{"formula": "IrOsYbB2", "sg": "Fdd2, No. 43", "case": "no spin", "xc": "r2SCAN", "shear modulus [GPa]": 58, "elastic modulus [GPa]": 159}
{"formula": "BeSnF4", "sg": "P4/n", "xc": "r2SCAN+rVV10", "heat of formation [eV atom⁻¹]": -3.0}
{"formula": "Mo2NbRbTe3", "sg": "P21/m, No. 11", "xc": "PBE", "V/N [A^3/atom]": 30}
{"formula": "MnNaP2O7", "sg": "C2, No. 5", "experimental value": "MnNaP2O7 (P-1): volume 12.18 Å³/atom (diffraction)", "xc": "r2SCAN+U", "V/N [A^3/atom]": 11}
{"formula": "VTaN2", "sg": "P-6m2, No. 187", "xc": "r2SCAN", "ρ_calc [g/cc]": 11.10, "energy above the convex hull of competing phases [meV/atom]": 70, "energy of cohesion [eV atom⁻¹]": 6.84, "N(EF) [per eV per atom]": 0.05}
{"formula": "ZrCu3Cs2F12", "sg": "P21/m, No. 11", "xc": "r2SCAN", "ρ_calc [g/cc]": 4.54, "energy above the convex hull of competing phases [meV/atom]": -1, "energy of cohesion [eV atom⁻¹]": 4.39}
{"formula": "Be8CuC4", "sg": "Pm-3m, No. 221", "xc": "r2SCAN+rVV10", "ρ_calc [g/cc]": 3.22, "energy of cohesion [eV atom⁻¹]": 4.80, "N(EF) [per eV per atom]": 0.078}
{"formula": "Ni3Ta2", "sg": "Immm, No. 71", "xc": "r2SCAN", "V/N [A^3/atom]": 13}
{"formula": "BiLaO2Cl2", "sg": "Pmma, No. 51", "xc": "r2SCANh", "magnetization M [μ_B/atom]": 0.0}
{"formula": "CdLi", "sg": "P63/mmc, No. 194", "xc": "r2SCAN", "computed band-gap energy [eV]": 0.0}
{"formula": "SnScNa", "sg": "Pnma, No. 62", "xc": "r2SCAN", "B0 [GPa]": 35}
{"formula": "YNaTe2", "sg": "R-3m, No. 166", "xc": "PBE", "heat of formation [eV atom⁻¹]": -1.3}